Calculated properties

## TiSnO₄ in I4̄m2, #119
MS-PBEl results
formation energy: -2.27 eV per atom

## behierite (BTaO₄)
HSE06+BSE results
binding energy of the lowest direct exciton: 0.527 eV
energy of the lowest bright exciton: 4.705 eV
refractive index at 589 nm with excitons: 2.269

## TiTaAlN in P6̄m2, #187
DFT (LDA) results
calculated band gap: 0.00 eV

## Y₃In₂Al in P4/mmm, #123
r2SCAN+SOC results
volume: 25.4 Å³ per atom

## Ag₂LaSi₂ in P4/mmm, #123
hybrid DFT (HSE06) results
calculated band gap: 0.00 eV

## HfMg₅ in Cmmm, #65
PET-MAD-S 1.6 (machine-learned potential) results
remark: without LO-TO splitting
highest zone-center phonon frequency: 261 cm⁻¹

## TiAlH₆ in R3̄, #148
DFT (r2SCAN) results
remark: doubtful: it relaxed to a cell whose proportions differ from the given one's by over 8%
volume: 8.2 Å³ per atom

## Li₂GeSSe₂ in Imm2, #44
HSEsol results
mean electron effective mass: 0.37 electron masses

## Fe3Co4Ge in P4/mmm, at 8 GPa
r2SCAN+rVV10 results
volume: 11.0 Å³ per atom

## InGeScTe₃ in C2, #5
DFT-PBEsol results
highest zone-centre vibration of the computed cell: 216.3 cm⁻¹

## diamond (C), +3% (110) biaxial strain
LCBOP (force field) results
volume: 6.0 Å³ per atom
experimental value: unstrained C (Fd-3m): volume 5.67 Å³/atom (313 K, diffraction)

## TaGeAs in I4mm, #107
PET-OMat-S (machine-learned potential) results
elastic constant C44: 103.4 GPa
Poisson's ratio (Hill average): 0.208
longitudinal speed of sound in a polycrystal: 4.982 km/s
transverse speed of sound in a polycrystal: 3.025 km/s
elastic Debye temperature: 389.5 K

## AsS2 in C2/m
PBEsol+D3(BJ) results
calculated smallest direct gap: 0.787 eV

## Y₂Ir₂Cu in Immm, #71
hybrid DFT (HSE06) results
remark: without LO-TO splitting
highest zone-center phonon frequency: 206 cm⁻¹

## LaYZn₂In₂ in P3̄m1, #164
DFT-PBEsol results
density of states within about 0.2 eV of the Fermi level: 0.619 states/eV per atom
shear modulus (Hill average): 44.58 GPa
Young's modulus (Hill average): 109.5 GPa
elastic constant C11: 141.8 GPa
elastic constant C12: 43.27 GPa
elastic constant C13: 42.96 GPa

## ordered ZnSe₀.₄Te₀.₆ in I4̄m2, #119
Stillinger-Weber (force field) results
shear modulus (Hill average): 29.04 GPa
Young's modulus (Hill average): 76.56 GPa
elastic constant C11: 116.6 GPa
elastic constant C12: 44.57 GPa
elastic constant C13: 53.95 GPa
elastic constant C33: 94.91 GPa